Mg2GdAg in #139 was studied in r2SCAN, where its volume per atom equals 22.0 A^3/atom.
Au4CuZnGa2 in #123 was studied in MS2 (remark: doubtful: it includes the strain energy of another functional's geometry), where its ΔEf equals -0.16 eV/atom.
Within GFN1-xTB (tight binding), In6N5As in #157 (uniaxial strain ∥ [11-20]: -0.8%) is found to have a volume per atom of 18.4 A^3/atom.
Zr4Cu3 in #139 (fixed Ti4Cu3 cell) was studied in SOGGA, where its density of electronic states g(E) within roughly 0.2 eV on either side of the Fermi level equals 0.539 states/eV per atom.
Within LDA, BaHfN2O8 in #164 is found to have an electron effective mass of 0.71 mₑ.
alpha-PbO2 in #60 (uniaxial strain ∥ [001]: +1.6%) was studied in r2SCAN, where its a equals 5.009 Å, its b-axis lattice constant equals 5.954 Å, its c lattice constant equals 5.577 Å, its ρ equals 9.552 g/cm³, its mean nearest-neighbour (NN) spacing equals 2.143 Å and its shortest O–neighbor distance in the first coordination shell equals 2.143 Å. In experiments on PbO2 (Pbcn), a = 4.947, b = 5.951, c = 5.497 Å (diffraction, on the paper's own axes). In experiments on unstrained PbO2 (α, Pbcn), the density is 9530 kg/m³.
Ag2ZnSiSe2Te2 in #5 (uniaxial strain ∥ [100]: -2%) was studied in WC, where its calculated band-gap energy equals 0.33 eV.
Within PET-MAD-S 1.6 (machine-learned potential), KSnP in #186 is found to have an elastic constant C44 of 18.92 GPa, an isotropic Poisson ratio (VRH) of 0.235, a polycrystalline longitudinal elastic wave velocity vl of 4.024 km s⁻¹, a polycrystalline transverse sound velocity of 2.369 km s⁻¹ and a Debye temperature ΘD from the average sound velocity of 253.0 K.